Calculated properties

## MoSe2Te2Zr, free-standing 2D crystal
DFT-PBEsol results
remark: doubtful
work function: 4.61 eV

## trigonal Au3CsSe2 [P-3m1]
MACE-MPA-0+D3(BJ) (machine-learned potential) results
remark: doubtful: it relaxed to a cell whose proportions differ from the given one's by over 8%
volume: 29.3 Å³/atom
experiment: volume = 29.64 Å³/atom (diffraction)

## orthorhombic CaYb [Pmmn]
PET-OMat-S (machine-learned potential) results
remark: doubtful: it relaxed to a cell whose proportions differ from the given one's by over 8%
lowest optical phonon at the zone centre (negative if imaginary): 30.48 cm⁻¹

## wurtzite OZn [P6_3mc], +1% uniaxial strain along [0001]
GW (G₀W₀@LDA) results
calculated band gap: 2.16 eV
experiment: unstrained OZn (P63mc): band gap = 3.4 eV (298 K)

## tetragonal ordered Hf0.4Ti0.6N [I4/mmm]
DFT-PBE results
density of states within about 0.2 eV of the Fermi level: 0.389 states/eV per atom

## hexagonal C3Hf4Si [P6_3/mmc]
PET-MAD-S 1.6 (machine-learned potential) results
formation energy: -1.02 eV/atom

## Sn2Pb3Si3 [P3m1]
DFT-PBEsol results
formation energy: 0.30 eV/atom

## tetragonal AgNiRu2 [P4mm], on the lattice of NiAgCu2
DFT-PBE results
density of states within about 0.2 eV of the Fermi level: 1.141 states/eV per atom
mean Fermi velocity: 3.149 10⁵ m/s
Drude plasma energy (mean over directions): 5.758 eV
Drude plasma energy (in the basal plane): 6.267 eV
Drude plasma energy (along c): 4.574 eV
resistivity times mean free path, ρλ (mean over directions): 5.985 10⁻¹⁶ Ω m²

## tetragonal FePd [P4/mmm], on the lattice of NiFe
DFT-PBEsol results
net magnetic moment: 1.47 μB/atom
experiment: unstrained Fe0.5Pd0.5 (alloy, Fm-3m): saturation moment per atom = 1.604 μB

## BaHgF4 [R-3m]
GLLB-SC results
calculated smallest direct gap: 5.124 eV

## CsCl-type AlNi
revTPSS results
density of states within about 0.2 eV of the Fermi level: 0.411 states/eV per atom
mean Fermi velocity: 7.202 10⁵ m/s

## orthorhombic LaNaO6Pb2 [Amm2]
DFT-PBEsol results
density: 7.402 g/cm³
mean distance to the nearest neighbour: 2.188 Å
lattice constant a: 8.546 Å
lattice constant b: 5.884 Å
lattice constant c: 6.000 Å
mean distance from the Pb site to its 6 nearest neighbours: 2.150 Å

## trigonal GeMgN2 [P3m1], +6.75% shear strain between [1-100] and [0001]
DFT-PBE results
energy relative to the unstrained cell: 9.704 meV/atom
shear stress: 3.738 GPa

## monoclinic GeN2OSi [Cc], +3% biaxial strain in the (010) plane, other dimensions held
PET-OMAD-S (machine-learned potential) results
energy relative to the unstrained cell: 20.42 meV/atom
mean in-plane stress, positive in tension: 8.291 GPa

## orthorhombic CuGaSeTe [I2_12_12_1], +2% biaxial strain in the (001) plane
HSE06+D3(BJ)-ATM results
calculated band gap: 1.22 eV
experiment: CuGaSeTe (I-42d): band gap = 1.4 eV (film, optical transmittance and reflectance)

## MoO2Br2, sheet, -0.5% biaxial strain in its plane
MACE-MPA-0 (machine-learned potential) results
energy relative to the unstrained cell: 0.526 meV/atom
mean in-plane stress, positive in tension: -0.549 N/m

## tetragonal Ca3O9SnZr2 [P4/mmm], at 3 GPa
HSE06@PBE results
calculated band gap: 4.80 eV

## orthorhombic CoH6V2Y [Amm2]
DFT (LDA) results
net magnetic moment: 0.08 μB/atom

## Sr2ZrTiO6 [I4/m], -1% uniaxial strain along [001]
DFT-r2SCAN results
volume: 12.8 Å³/atom

## orthorhombic Co2FeNi [Cmmm]
DFT-PBE results
formation energy: 0.01 eV/atom

## GeF2 [P212121], -3% biaxial strain in the (100) plane
rev-vdW-DF2 results
mean electron effective mass: 0.98 m_e

## perovskite MoNaO3
DFT-PBEsol results
remark: doubtful: it includes the strain energy of another functional's geometry
formation energy: -2.14 eV/atom

## In4Al2As5Sb [Cm], -1% biaxial strain in the (100) plane
DFT-PBEsol results
energy relative to the unstrained cell: 2.206 meV/atom
mean in-plane stress, positive in tension: -1.166 GPa

## orthorhombic FePt2Re [Pmmm]
PET-OMat-S (machine-learned potential) results
remark: not the ground state
volume: 14.5 Å³/atom